First-principles data

Q: What does RPBE give for filled skutterudite CeFe4P12 (Im-3)?
A: The formation enthalpy is -0.59 eV per atom.

Q: What does BEEF-vdW give for C16 Zr2Ni (I4/mcm)?
A: The formation enthalpy is -0.33 eV per atom.
Experiment gives it a formation enthalpy of -93.5 kJ/mol (by direct synthesis calorimetry).

Q: What does DFT-LDA give for double perovskite strontium yttrium tantalate?
A: The formation enthalpy is -3.54 eV per atom.

Task: estimate the SCAN result for chalcopyrite AgAlSe2 (I-42d).
Answer: formation enthalpy -0.70 eV per atom

Task: estimate the HSE06 hybrid DFT result for YAG (Y3Al5O12) (Ia-3d).
Answer: formation enthalpy -3.42 eV per atom
Experiment gives it a formation enthalpy of -7177 kJ/mol (298 K, calorimetry).

Q: What does rVV10 give for hexagonal manganese arsenide?
A: The formation enthalpy is -0.14 eV per atom.
In the lab, MnAs (P63/mmc) shows a formation enthalpy of -13.7 kcal/mol (298 K).

Q: What does r²SCAN+rVV10 give for skutterudite cobalt triarsenide (Im-3, No. 204)?
A: The formation enthalpy is -0.30 eV per atom.

Task: estimate the PET-OMATPES (a learned potential that was trained on r²SCAN), at its own relaxed structure and not DFT's result for rock salt calcium selenide (Fm-3m, No. 225).
Answer: formation enthalpy -2.32 eV per atom
In the lab, CaSe (Fm-3m) shows a formation enthalpy of -368.2 kJ/mol (B1, 298.15 K).

Task: estimate the LAK result for Lu2O3 (Ia-3).
Answer: formation enthalpy -3.83 eV per atom
Measurements on it find a formation enthalpy of -1878 kJ/mol, or -3.892 eV/atom (298 K).

Task: estimate the revTPSS result for NaAlGe (P4/nmm).
Answer: formation enthalpy -0.22 eV per atom

Q: What does optB88-vdW give for orthorhombic calcium tantalum oxynitride (Pmc2_1, No. 26)?
A: The formation enthalpy is -2.70 eV per atom.

Task: estimate the DFT (PBE) result for Yb2Ti2O7 (Fd-3m).
Answer: formation enthalpy -3.03 eV per atom

Q: What does revPBE+D3 give for monoclinic K3CdB5O10 (P2_1/c, No. 14)?
A: The formation enthalpy is -2.19 eV per atom.

Q: What does BLYP give for chalcanthite (CuSO4·5H2O)?
A: The formation enthalpy is -0.97 eV per atom.
In experiments on it, the formation enthalpy is -2279.7 kJ/mol for CuSO4(H2O)5 (chalcanthite, 298 K).

Q: What does BEEF-vdW, with its ensemble's spread give for hübnerite (manganese tungstate)?
A: The formation enthalpy is -2.04 eV per atom.
In the lab, it shows a formation enthalpy of -312.5 kcal/mol (298 K, combustion calorimetry).

Task: estimate the HSE06 hybrid DFT result for SbSBr (Pnma).
Answer: formation enthalpy -0.46 eV per atom

Task: estimate the BLYP result for orthorhombic YNiAl2 intermetallic (Cmcm, No. 63).
Answer: formation enthalpy -0.70 eV per atom

Q: What does AM05 give for vacancy-ordered double perovskite Rb2SnBr6 (Fm-3m)?
A: The formation enthalpy is -1.20 eV per atom.

Q: What does rVV10 give for orthorhombic neodymium(III) telluride (Pnma, No. 62)?
A: The formation enthalpy is -1.43 eV per atom.
In experiments on Nd2Te3 (phase not stated), the formation enthalpy is -190 kcal/mol, or -1.65 eV/atom (298 K).

Q: What does PBE0 give for rock salt ytterbium arsenide?
A: The formation enthalpy is -0.89 eV per atom.
Measurements on YbAs (Fm-3m) find a formation enthalpy of -61.8 kcal/mol (NaCl structure).

Q: What does PET-OMATPES (a learned potential that was trained on r²SCAN), at its own relaxed structure and not DFT's give for rutile titanium dioxide (P4_2/mnm, No. 136)?
A: The formation enthalpy is -3.28 eV per atom.
As measured, TiO2 (P42/mnm) has a formation enthalpy of -945 kJ/mol, or -3.26 eV/atom (rutile, 298 K).

Q: What does DFT (PBE) give for hexagonal zirconium germanide Zr5Ge3 (P6_3/mcm, No. 193)?
A: The formation enthalpy is -0.81 eV per atom.

Task: estimate the rev-vdW-DF2 result for α-manganese sulfide.
Answer: formation enthalpy -0.59 eV per atom
In experiments on MnS (Fm-3m), the formation enthalpy is -214 kJ/mol (298 K, thermochemical tables).

Task: estimate the RPBE result for γ-nickel orthosilicate.
Answer: formation enthalpy -1.36 eV per atom
Experimentally, Ni2SiO4 (Fd-3m) has a formation enthalpy of -328 kcal/mol (spinel, 298 K).

Task: estimate the PET-OMat (a learned potential that was trained on PBE), at its own relaxed structure and not DFT's result for fct iron platinum.
Answer: formation enthalpy -0.24 eV per atom
In experiments on FePt (P4/mmm), the formation enthalpy is -45.9 kJ/mol (give or take 0.02).

Q: What does RPBE give for hexagonal Fe2BP3O12 (P6_3/m, No. 176)?
A: The formation enthalpy is -1.82 eV per atom.

Task: estimate the r²SCAN0 result for celestine (strontium sulfate).
Answer: formation enthalpy -2.47 eV per atom
When it is measured, the formation enthalpy is -1453.1 kJ/mol (298 K).

Q: What does PET-MAD (a learned potential that was trained on r²SCAN), at its own relaxed structure and not DFT's give for hexagonal Pd2Ge (P-62m, No. 189)?
A: The formation enthalpy is -0.52 eV per atom.

Task: estimate the DFT (PBEsol) result for antifluorite rubidium sulfide.
Answer: formation enthalpy -1.03 eV per atom
Experiment gives it a formation enthalpy of -83.2 kcal/mol (298 K).

Q: What does revTPSS give for D022 TaPd3 (I4/mmm, No. 139)?
A: The formation enthalpy is -0.51 eV per atom.
As measured, it has a formation enthalpy of -144.4 kJ/mol (direct synthesis calorimetry at 1473 K).

Task: estimate the SCAN result for cubic boron antimonide.
Answer: formation enthalpy 0.38 eV per atom

Q: What does PET-MAD (a learned potential that was trained on r²SCAN), at its own relaxed structure and not DFT's give for dolomite (calcium magnesium carbonate)?
A: The formation enthalpy is -2.33 eV per atom.
Experimentally, it has a formation enthalpy of -2315 kJ/mol (hexagonal).